First-principles data

Q: What does BEEF-vdW give for CsLi3Bi2 in P63/mmc?
A: The enthalpy of formation is -0.39 eV/atom.

Q: What does r²SCAN+rVV10 give for orthorhombic Na2PtO2 (sodium platinum oxide) in Immm?
A: The average volume per atom is 13.3 Å^3/atom.
Measurements on it find a volume of 13.71 Å³/atom (diffraction).